Calculated properties

| Compound | Space group | Case | Theory | V/N [Å3/atom] | experiment |
|---|---|---|---|---|---|
| rock-salt silver bromide | Fm-3m, No. 225 | at 8 gigapascals | DFT (PBEsol) | 20.4 | AgBr (Fm-3m) at ambient pressure: volume = 24.04 Å³/atom (diffraction) |